Simulation summary

Mo2ReTaP4 [Pmm2, no. 25] (biaxial ε_∥ = +1%, (001) plane) was studied in DFT (PBE), where its maximum first-shell bond length around phosphorus equals 2.525 Å and its strain along the (001) plane normal equals -0.927 %.
IrMoGe2 [P21, no. 4] was studied in rSCAN, where its E_form equals -0.15 eV atom⁻¹.
Within DFT (PBEsol), NiHfSi2 [Pmn21, no. 31] (biaxial ε_∥ = +1%, (001) plane) is found to have an electronic DOS in a window of about ±0.2 eV centered on the Fermi energy of 0.295 states/eV per atom, a strain energy per atom of 2.641 meV atom⁻¹ and a ⟨σ_∥⟩ (tension positive) of 3.060 GPa.
PbPdS2 [Imma] (at 8 GPa) was studied in DFT (PBEsol), where its calculated VBM–CBM gap equals 0.00 eV.
Within r²SCAN+D3(BJ), Al2B2N3As [P3m1, no. 156] is found to have an electronic DOS in a window of about ±0.2 eV centered on the Fermi energy of 0.070 states/eV per atom.
Within DFT (PBE), MnMoN [C2/c, no. 15] is found to have a volume of 11.1 Å^3/atom.
Al3Ni9C [P4/mmm, no. 123] was studied in AM05, where its electronic DOS in a window of about ±0.4 eV centered on the Fermi energy equals 0.649 states/eV per atom.
Cu2CdO3 [P3m1, no. 156] (biaxial ε_∥ = +0.8%, (0001) plane) was studied in SevenNet-l3i5 (machine-learned potential), where its strain energy per atom equals 0.809 meV atom⁻¹ and its ⟨σ_∥⟩ (tension positive) equals 1.212 GPa.
bcc Fe [Im-3m] (+1% biaxial strain in the (001) plane) was studied in DFT (PBE), where its ρ_calc equals 8.058 g/cm^3, its average nearest-neighbor distance ⟨d_NN⟩ equals 2.464 Å, its minimum first-shell distance around Fe equals 2.464 Å, its maximum first-shell bond length around iron equals 2.464 Å and its strain along the (001) plane normal equals -1.037 %. As measured, unstrained Fe (α, Im-3m) has a density of 7.87 g/cm³.
Within DFT (PBE), ordered V3Ge0.5Si0.5 [Pm-3, no. 200] (+2.4% uniaxial strain parallel to [001]) is found to have an electronic DOS in a window of about ±0.2 eV centered on the Fermi energy of 1.366 states/eV per atom, a strain energy per atom of 3.505 meV atom⁻¹ and a uniaxial stress (tension positive) of 4.426 GPa.
moissanite-6H (carborundum) (P63mc configuration 1 prior to optimization) was studied in MACE-MPA-0 (machine-learned potential), where its volume equals 10.6 Å^3/atom. Experiment gives it a volume of 10.36 Å³/atom (6-layer polytype, diffraction).
tetragonal zirconium(IV) oxide was studied in HSE06@PBE, where its calculated minimum direct band gap equals 6.172 eV. Experiment gives ZrO2 (tetragonal, P42/nmc) a smallest direct gap of 5.87 eV (film, nanostructure, 5 nm layers in Al2O3 nanolaminate, Al2O3 absorption subtracted, optical transmission and reflection).